{"formula": "CsLiCdO2", "sg": "C2/m", "xc": "HSE12s", "calculated largest eigenvalue gap in the neighborhood of the Fermi level [eV]": 3.088, "calculated HOMO-LUMO energy gap ΔE_HL [eV]": 3.088}
{"formula": "Y3Sc4InN8", "sg": "P-4m2", "case": "neutral vacancy on the Sc sublattice (VSc) (site 1 of 3), 32 atoms/cell", "xc": "hybrid DFT (HSE06)", "calculated largest eigenvalue gap in the neighborhood of the Fermi level [eV]": 0.918, "calculated HOMO-LUMO energy gap ΔE_HL [eV]": 0.000, "M_tot per cell [Bohr magnetons]": 3, "maximum atom-resolved spin moment [Bohr magnetons]": 0.289}
{"formula": "RbK3Au2P2", "sg": "Pm", "case": "neutral Au antisite on the K site (AuK) (site 3 of 3), 32 atoms/cell", "xc": "DFT (PBEsol)", "calculated largest eigenvalue gap in the neighborhood of the Fermi level [eV]": 0.373, "calculated HOMO-LUMO energy gap ΔE_HL [eV]": 0.373}
{"formula": "SnGe4S4Te", "sg": "Cm", "case": "neutral Ge vacancy (site 1 of 4), 30-atom cell", "xc": "hybrid DFT (HSE06)", "calculated largest eigenvalue gap in the neighborhood of the Fermi level [eV]": 0.421, "calculated HOMO-LUMO energy gap ΔE_HL [eV]": 0.000}
{"formula": "Mg3ZnO4", "sg": "C2/m", "case": "neutral O vacancy (site 3 of 4), 32-atom cell", "xc": "r²SCAN+D3(BJ)-ATM", "calculated largest eigenvalue gap in the neighborhood of the Fermi level [eV]": 1.556, "calculated HOMO-LUMO energy gap ΔE_HL [eV]": 1.556}
{"formula": "In7GaSe6S2", "sg": "P3m1", "case": "neutral vacancy on the S sublattice (VS) (site 2 of 2), 48 atoms/cell", "xc": "HSE06+D3(BJ)", "calculated largest eigenvalue gap in the neighborhood of the Fermi level [eV]": 1.021, "calculated HOMO-LUMO energy gap ΔE_HL [eV]": 1.021}
{"formula": "ordered Sc0.4In0.6N", "sg": "R3m", "xc": "r²SCAN+D3(BJ)-ATM", "calculated largest eigenvalue gap in the neighborhood of the Fermi level [eV]": 1.162, "calculated HOMO-LUMO energy gap ΔE_HL [eV]": 1.162}
{"formula": "In2Si2O7 (indium disilicate)", "sg": "Fd-3m", "case": "substitutional Te on the Si site (TeSi), substitution level 1/8", "xc": "DD-RSH-CAM", "calculated largest eigenvalue gap in the neighborhood of the Fermi level [eV]": 3.321, "calculated HOMO-LUMO energy gap ΔE_HL [eV]": 3.321}
{"formula": "Ga2Al2P3As", "sg": "P1", "case": "neutral P antisite on the As site (PAs) (next to 2 Al and 2 Ga), 32 atoms/cell", "xc": "DFT-LDA", "calculated largest eigenvalue gap in the neighborhood of the Fermi level [eV]": 1.333, "calculated HOMO-LUMO energy gap ΔE_HL [eV]": 1.333}
{"formula": "Cu2ZnSiSe4", "sg": "Pmn21", "case": "Ag substituting for Cu, 1 in 8", "expt.": "undoped Cu2ZnSiSe4 (wurtz-stannite, Pmn21): band gap = 2.2 eV (indirect, E parallel to c, extrapolated to 0 K)", "xc": "evGW0@r²SCAN", "calculated largest eigenvalue gap in the neighborhood of the Fermi level [eV]": 1.223, "calculated HOMO-LUMO energy gap ΔE_HL [eV]": 1.223}
{"formula": "GaS", "sg": "R-3m", "case": "Ti substituting for Ga, 1 in 14", "expt.": "GaS (3-layer polytype, R-3m): band gap = 2.55 eV (film, room-temperature photoluminescence)", "xc": "r²SCAN+D3(BJ)-ATM", "remark": "doubtful", "calculated largest eigenvalue gap in the neighborhood of the Fermi level [eV]": 0.688}
{"formula": "InGa6P7", "sg": "P1", "case": "neutral vacancy on the P sublattice (VP) (site 3 of 4), 28 atoms/cell", "xc": "hybrid DFT (HSE06)", "calculated largest eigenvalue gap in the neighborhood of the Fermi level [eV]": 1.082, "calculated HOMO-LUMO energy gap ΔE_HL [eV]": 0.000}